Hf2S (space group P63/mmc), no spin
functional: HSE06+D3
calculated band gap: 0.00 eV

hexagonal TiHf2B6 (space group P63/mmc)
functional: r²SCAN
calculated band gap: 0.00 eV

orthorhombic AlLiSi2O6 (space group C222)
functional: r2SCAN+D4
calculated band gap: 5.61 eV

hexagonal Mo3InSe3 (space group P63/m)
functional: r²SCAN
calculated band gap: 0.00 eV
experiment: band gap = 0 eV (a metal, no gap)

rhombohedral AlAgSiO4 (space group R-3m)
functional: r2SCAN+rVV10
calculated band gap: 2.46 eV

monoclinic FeSbO4 (space group P2/c)
functional: r²SCAN
calculated band gap: 1.70 eV

orthorhombic KClO2 (space group Cmcm)
functional: HSE06
calculated band gap: 3.97 eV

cubic IrAsSe (space group P213)
functional: r²SCAN
calculated band gap: 1.63 eV

CaTi2O5 (space group Pmmn)
functional: HSE06
calculated band gap: 4.83 eV

cubic K3SbS4 (space group I-43m)
functional: HSE06
calculated band gap: 3.40 eV

monoclinic Ru2Pb2O7 (space group P2/c)
functional: r²SCAN
calculated band gap: 0.97 eV

Cs2AgGaC6 (space group Amm2)
functional: r²SCAN
calculated band gap: 3.43 eV

Pb2CdTeO6 (space group P21/c)
functional: DD-r2SCANH with spin-orbit coupling
calculated band gap: 3.81 eV

monoclinic Zn2Ba (space group C2/m)
functional: r²SCAN
calculated band gap: 0.00 eV

ilmenite-type MgNaCl3
functional: HSE06
calculated band gap: 6.87 eV

tetragonal LaNaCs2P2 (space group P-4m2)
functional: HSE06 with spin-orbit coupling
calculated band gap: 2.17 eV

Hf2ZrTi6 (space group P6/mmm)
functional: r²SCAN
calculated band gap: 0.00 eV

Na2AuSb (space group Cmcm)
functional: r2SCAN+rVV10
calculated band gap: 0.49 eV

tetragonal ZnK2SiO4 (space group I-4)
functional: r2SCANh
calculated band gap: 5.24 eV

ZrTaN3 (space group Pnma)
functional: DD-r2SCANH with spin-orbit coupling
calculated band gap: 1.90 eV

rhombohedral Ga2SeS (space group R3m)
functional: HSE06
calculated band gap: 2.19 eV

rhombohedral PdMg4O5 (space group R-3m)
functional: PBE
calculated band gap: 0.51 eV

hexagonal Fe2LiKO4 (space group P6322)
functional: r²SCAN
calculated band gap: 2.80 eV

rhombohedral YbCN2 (space group R-3m)
functional: r2SCAN+rVV10
calculated band gap: 0.06 eV

orthorhombic TiKCl2F2 (space group Cmmm)
functional: r2SCAN+U
calculated band gap: 1.70 eV

orthorhombic Na3KP6 (space group Fmm2)
functional: HSE06
calculated band gap: 0.83 eV

monoclinic CoTlLiS2 (space group P21/c)
functional: r²SCAN
calculated band gap: 1.03 eV

Sc5MnGe3 (space group P63/mcm)
functional: r²SCAN
calculated band gap: 0.00 eV

monoclinic BiPmBa2O6 (space group C2/m)
functional: r²SCAN
remark: 4f levels left out
calculated band gap: 2.56 eV

orthorhombic IrBiSe (space group Pca21)
functional: HSE06
calculated band gap: 1.11 eV

Ta3CoB4 (space group Immm)
functional: PBE
calculated band gap: 0.00 eV

rhombohedral NbLuPb2O6 (space group R3)
functional: HSE06
calculated band gap: 4.10 eV